First-principles data

[optB88-vdW] MoWPt4Si6 [Pm]: electronic density of states near the Fermi level (within about 0.4 eV) = 0.221 states/eV per atom
[rev-vdW-DF2] ZrVS2Se2 [No. 164]: total magnetic moment per atom = 0.16 Bohr magnetons per atom
[MGGAC] YScSe3 [No. 11]: me* = 0.92 m0
[r²SCAN+D3(BJ)] C7H9NO2S [No. 1], P = 1 GPa (remark: doubtful: the cell isn't fully relaxed): average volume per atom = 8.9 A^3/atom [measured: C7H9NO2S (P1) at ambient pressure: volume 10.14 Å³/atom (295 K, diffraction)]
[HSE06] Os3W [No. 59]: enthalpy of formation = -0.03 eV/atom
[r2SCAN] Al7Ti [No. 225]: average volume per atom = 15.9 A^3/atom
[PBEsol] MgIn2ZrN4 [Pmm2]: S-wave velocity of the polycrystalline material = 3.143 km/s, θD from the mean sound velocity = 434.9 K
[optB88-vdW] AuAsTe [C2/c] (remark: doubtful): me* = 0.29 m0
[PET-MAD-S 1.6+D3(BJ) (machine-learned potential)] HgCdMgS3 [No. 20]: incompressibility = 59 GPa
[mBEEF] Cd7Se3Te4 [No. 160]: calculated smallest direct gap = 0.701 eV
[PBEsol] Pd3FeMn4 [No. 47]: total magnetic moment per atom = 2.18 Bohr magnetons per atom
[PBEsol] ZnHg2PbS4 [No. 160]: calculated smallest direct gap = 0.458 eV
[r2SCAN] Lu2CN2O2 [No. 164]: C13 = 98.01 GPa, C33 = 275.8 GPa, C44 = 10.77 GPa, VRH Poisson's ratio = 0.401
[HSE06] CdGeTeO6 [No. 149]: calculated smallest direct gap = 4.228 eV
[vdW-DF3-opt2] PtTaS3Se [No. 156]: average volume per atom = 19.8 A^3/atom
[PBEsol] Hg2GeSiAs4 [Fmm2] (remark: doubtful: it relaxed to a cell whose proportions differ from the given one's by over 8%): enthalpy of formation = 0.08 eV/atom
[PBEsol+DMFT] RuMgO4 [No. 88]: maximum dynamically screened moment of a d shell in the paramagnetic state = 1.155 μB, largest instantaneous d-shell moment m_inst = 1.911 μB
[PBEsol] SnGe2SiO8 [Cmmm]: mh* (harmonic average over directions) = 1.380 m0, Hill shear modulus = 130.2 GPa, polycrystalline Young's modulus (Hill) = 328.5 GPa, VRH Poisson's ratio = 0.261, longitudinal sound velocity vl (polycrystalline) = 8.190 km/s
[AM05] Al2Cr3MoC2 [No. 156]: enthalpy of formation = -0.19 eV/atom
[PBEsol] KF2H [No. 166]: static relative permittivity = 4.5
[PBEsol] CuKPS4 [No. 82]: volumetric mass density = 2.526 g/cm3, average nearest-neighbor distance ⟨dNN⟩ = 2.234 angstrom, cell length a = 6.798 angstrom, c = 7.450 angstrom, mean bond length between the K site and its 4 nearest neighbours = 3.033 angstrom
[PBEsol] tetragonal calcium titanium oxide perovskite (remark: doubtful): me* = 0.75 m0
[PBEsol+DMFT] AgPdBr6 [No. 12], (001)-plane biaxial strain: +1.5%: maximum dynamically screened moment of a d shell in the paramagnetic state = 0.034 μB, largest instantaneous d-shell moment m_inst = 0.990 μB, effective mass enhancement = 1.004
[LDA] titania [No. 180], initial structure: P3221: average volume per atom = 19.1 A^3/atom [measured: TiO2 (P42/mnm): volume 10.39 Å³/atom (diffraction)]